| compound | symmetry | system | observed | functional | remark | result |
|---|---|---|---|---|---|---|
| PdCaN | P4_2/mmc, no. 131 | - | - | r2SCAN meta-GGA | doubtful: two programs disagree under PBEsol | Drude plasma energy (along c) 1.154 eV; resistivity times mean free path, ρλ (along c) 246.7 10⁻¹⁶ Ω m² |
| Ta2C | R-3m, no. 166 | on the lattice of Zr2C | - | GGA-PBEsol | doubtful | Drude plasma energy (along c) 2.685 eV; resistivity times mean free path, ρλ (along c) 18.14 10⁻¹⁶ Ω m² |
| CaAuSi3 | I4mm | - | - | GGA-PBEsol | doubtful | Drude plasma energy (along c) 3.014 eV; resistivity times mean free path, ρλ (along c) 40.49 10⁻¹⁶ Ω m² |
| HfZr2Ag | P4/mmm | - | - | GGA-PBEsol | doubtful | Drude plasma energy (along c) 2.907 eV; resistivity times mean free path, ρλ (along c) 26.06 10⁻¹⁶ Ω m² |
| Hf2CSe | R-3m, no. 166 | - | - | GGA-PBEsol | doubtful | Drude plasma energy (along c) 1.153 eV; resistivity times mean free path, ρλ (mean over directions) 30.26 10⁻¹⁶ Ω m²; resistivity times mean free path, ρλ (along c) 111.7 10⁻¹⁶ Ω m² |
| Al3CoTa2 | R-3m, no. 166 | at 2.5 GPa | - | GGA-PBEsol | doubtful | Drude plasma energy (along c) 3.755 eV |
| Ni2PtMo | I4/mmm, no. 139 | - | - | GGA-PBEsol | - | Drude plasma energy (along c) 2.837 eV; resistivity times mean free path, ρλ (mean over directions) 8.507 10⁻¹⁶ Ω m²; resistivity times mean free path, ρλ (in the basal plane) 6.437 10⁻¹⁶ Ω m²; resistivity times mean free path, ρλ (along c) 23.86 10⁻¹⁶ Ω m²; energy relative to the I-4m2 structure 55.48 meV/atom; Poisson's ratio (Hill average) 0.327 |
| InZnTiHf | P4mm, no. 99 | - | - | r2SCAN meta-GGA | doubtful | Drude plasma energy (along c) 2.660 eV |
| LiSrO2 | P4/mmm, no. 123 | - | - | GGA-PBEsol | doubtful | Drude plasma energy (along c) 0.713 eV; resistivity times mean free path, ρλ (along c) 128.0 10⁻¹⁶ Ω m² |
| Zn3AgLa2 | P-6m2, no. 187 | - | - | r2SCAN meta-GGA | doubtful | Drude plasma energy (along c) 4.053 eV; resistivity times mean free path, ρλ (along c) 13.05 10⁻¹⁶ Ω m² |
| InZnHf2 | P4/mmm, no. 123 | - | - | GGA-PBEsol | doubtful | Drude plasma energy (along c) 2.587 eV |
| PtRh2Nb3 | P4/mmm, no. 123 | - | - | r2SCAN meta-GGA | doubtful | Drude plasma energy (along c) 6.221 eV |
| Ru2PtIn | I4/mmm | - | - | GGA-PBEsol | doubtful | Drude plasma energy (along c) 4.263 eV |
| Ti2CAs | R-3m, no. 166 | - | - | r2SCAN meta-GGA | doubtful | Drude plasma energy (along c) 1.594 eV; resistivity times mean free path, ρλ (along c) 72.20 10⁻¹⁶ Ω m² |
| PdTi2N | R-3m, no. 166 | - | - | r2SCAN meta-GGA | doubtful | Drude plasma energy (along c) 2.556 eV; resistivity times mean free path, ρλ (along c) 28.70 10⁻¹⁶ Ω m² |
| Cu3RhPt2 | P4/mmm, no. 123 | - | - | GGA-PBEsol | - | Drude plasma energy (along c) 4.836 eV; resistivity times mean free path, ρλ (mean over directions) 6.774 10⁻¹⁶ Ω m²; resistivity times mean free path, ρλ (in the basal plane) 5.645 10⁻¹⁶ Ω m²; resistivity times mean free path, ρλ (along c) 11.29 10⁻¹⁶ Ω m²; Poisson's ratio (Hill average) 0.361; longitudinal speed of sound in a polycrystal 4.650 km/s |
| Zn2Cu2LaB | P4/mmm, no. 123 | - | - | r2SCAN meta-GGA | doubtful | Drude plasma energy (along c) 2.828 eV; resistivity times mean free path, ρλ (along c) 23.51 10⁻¹⁶ Ω m² |
| InNb2 | I4/mmm, no. 139 | - | - | r2SCAN meta-GGA | doubtful | Drude plasma energy (along c) 2.224 eV |
| MgNi2La | R-3m, no. 166 | - | - | r2SCAN meta-GGA | doubtful | Drude plasma energy (along c) 2.769 eV |
| Ta | Im-3m | -1% uniaxial strain along [001] | unstrained Ta (Im-3m): plasma energy = 7.2 eV (295 K, Drude fit) | DFT-LDA | - | Drude plasma energy (along c) 9.162 eV; resistivity times mean free path, ρλ (mean over directions) 4.161 10⁻¹⁶ Ω m²; resistivity times mean free path, ρλ (in the basal plane) 4.225 10⁻¹⁶ Ω m²; resistivity times mean free path, ρλ (along c) 4.040 10⁻¹⁶ Ω m² |
| InV2 | I4/mmm, no. 139 | - | - | GGA-PBEsol | doubtful | Drude plasma energy (along c) 2.106 eV; resistivity times mean free path, ρλ (along c) 47.49 10⁻¹⁶ Ω m² |
| ZrZn | P4/nmm, no. 129 | - | - | GGA-PBEsol | doubtful | Drude plasma energy (along c) 3.559 eV |
| Zn2LaSrSb2 | P-3m1, no. 164 | on the lattice of SrLaCu2Sb2 | - | r2SCAN meta-GGA | doubtful | Drude plasma energy (along c) 3.328 eV; resistivity times mean free path, ρλ (along c) 19.49 10⁻¹⁶ Ω m² |
| Hf2NbSi | P4/mmm | - | - | r2SCAN meta-GGA | doubtful | Drude plasma energy (along c) 3.621 eV; resistivity times mean free path, ρλ (along c) 17.36 10⁻¹⁶ Ω m² |